{"formula": "cobalt platinum oxide (CoPt2O6)", "sg": "No. 162", "xc": "PET-OMat-S (machine-learned potential)", "bulk modulus [GPa]": 132}
{"formula": "RhPt2Bi4", "sg": "C2/m", "xc": "PET-MAD-S 1.6 (machine-learned potential)", "bulk modulus [GPa]": 76}
{"formula": "Ca2SiSe4", "sg": "No. 65", "xc": "r²SCAN", "bulk modulus [GPa]": 44}
{"formula": "mercury zinc selenide (HgZnSe2)", "sg": "No. 122", "xc": "Stillinger-Weber (force field)", "bulk modulus [GPa]": 58}
{"formula": "BaHBrCl", "sg": "No. 6", "xc": "PET-MAD-S 1.6 (machine-learned potential)", "bulk modulus [GPa]": 29}
{"formula": "HfZr3O8", "sg": "I-42m", "xc": "r²SCAN", "bulk modulus [GPa]": 194}
{"formula": "zirconium niobium silicide (Zr2NbSi2)", "sg": "No. 127", "xc": "SevenNet-l3i5 (machine-learned potential)", "bulk modulus [GPa]": 149}
{"formula": "intermetallic MnFeNi5Ga", "sg": "No. 38", "xc": "r²SCAN", "remark": "doubtful", "bulk modulus [GPa]": 180}
{"formula": "intermetallic TaNb2W3Al2", "sg": "No. 5", "xc": "PET-OMAD-S (machine-learned potential)", "bulk modulus [GPa]": 196}
{"formula": "TiV7O16", "sg": "P1", "xc": "MACE-MPA-0 (machine-learned potential)", "bulk modulus [GPa]": 165}
{"formula": "intermetallic Ti2Au2AlTl", "sg": "No. 115", "xc": "PBEsol", "bulk modulus [GPa]": 122}
{"formula": "silver ruthenium bromide (Ag2RuBr6)", "sg": "No. 148", "xc": "rVV10", "bulk modulus [GPa]": 27}
{"formula": "Ba3As2Bi", "sg": "No. 189", "xc": "r²SCAN", "bulk modulus [GPa]": 33}
{"formula": "VHf2NbC4", "sg": "C2/m", "xc": "PBEsol", "bulk modulus [GPa]": 280}
{"formula": "GaSe", "sg": "Fm-3m", "observed": "GaSe (P-6m2): bulk modulus = 28.6 GPa (the Reuss average, which is a lower bound, from measured elastic constants)", "xc": "MACE-MPA-0 (machine-learned potential)", "bulk modulus [GPa]": 57}
{"formula": "intermetallic Pt5PdNi6", "sg": "No. 71", "xc": "EAM (force field)", "bulk modulus [GPa]": 211}
{"formula": "calcium zirconium oxide (Ca2ZrO4)", "sg": "No. 55", "xc": "rigid-ion Morse (force field)", "bulk modulus [GPa]": 134}
{"formula": "Hf6AlAs2", "sg": "P-62m", "xc": "PBEsol", "bulk modulus [GPa]": 137}
{"formula": "Pt16BiSb", "sg": "C2/m", "xc": "PBEsol", "bulk modulus [GPa]": 246}
{"formula": "tungsten indium oxide (WInO4)", "sg": "No. 88", "xc": "CHGNet 0.3.0 (machine-learned potential)", "bulk modulus [GPa]": 145}
{"formula": "Cs2Rb2TeSSe4", "sg": "Cm", "xc": "MACE-MPA-0 (machine-learned potential)", "bulk modulus [GPa]": 11}
{"formula": "MgCa4TeS4", "sg": "No. 71", "xc": "PBEsol", "bulk modulus [GPa]": 57}
{"formula": "Sc2Co3In", "sg": "P63/mmc", "xc": "PBEsol", "bulk modulus [GPa]": 126}
{"formula": "palladium silver fluoride (PdAgF4)", "sg": "No. 12", "xc": "PBEsol", "bulk modulus [GPa]": 68}